First-principles data

DFT-LDA run on Ti2CuAs4 in P-4m2 finished: computed VBM–CBM gap = 0.00 eV
r2SCAN meta-GGA run on MgSnO3 in P21/m, +1.5% biaxial strain in the (001) plane finished: computed VBM–CBM gap = 2.25 eV [measured: MgSnO3 (phase not stated): optical gap = 3.38 eV (film, direct allowed, spray-deposited from 1:1 Mg:Sn solution, annealed at 500 C, Tauc plot)]
PBEsol+DMFT run on TiSnS2Se2 in Pm finished: computed VBM–CBM gap = 0.00 eV
PBEsol+SOC run on IrAg3 in Cmmm finished: computed VBM–CBM gap = 0.00 eV
HSE06+D3(BJ) run on SnPtS2Se2 in P2/m finished: computed VBM–CBM gap = 1.36 eV
HSE06 hybrid DFT run on Ba3Ca3Bi2SbH3 in R32, at 8 GPa finished: computed VBM–CBM gap = 0.82 eV
HSE06 hybrid DFT run on cadmium diphosphide in I4_122, fixed CdAs2 cell finished: computed VBM–CBM gap = 0.92 eV [measured: unstrained CdP2 (P43212): band gap = 2.02 eV (single crystal, 293 K)]
HSE06 hybrid DFT run on FrCsIn2S4 in C2 finished: computed VBM–CBM gap = 3.41 eV
HISS run on NiC2N2SeS in Cm, uniaxial [010] strain of +3% finished: computed VBM–CBM gap = 3.18 eV
HSE06 hybrid DFT run on Cr5FeIr2N2 in I4/mmm finished: computed VBM–CBM gap = 0.00 eV
r²SCANh+SOC run on Sn2Ge2SSe3 in Pm, +3% (001) biaxial strain finished: computed VBM–CBM gap = 1.60 eV
B1WC run on Rb2SCl6 in Fm-3m, ε = +1% along [111], all other strain components zero finished: computed VBM–CBM gap = 3.06 eV
DFT (PBEsol) run on ordered Li3As0.5Sb0.5 in P-6m2 finished: computed VBM–CBM gap = 0.34 eV
QSGW run on rock salt sodium chloride in Fm-3m, +2.4% biaxial strain in (110), no Poisson relaxation finished: computed VBM–CBM gap = 9.19 eV [measured: unstrained NaCl (NaCl type, Fm-3m): band gap = 8.5 eV]
r²SCAN+D3(BJ) run on Ca4AsSe2Cl in I4/mmm finished: computed VBM–CBM gap = 1.75 eV
HSE06 hybrid DFT run on B3PAsSb in Cm, uniaxial [100] strain of +1.6% finished: computed VBM–CBM gap = 1.21 eV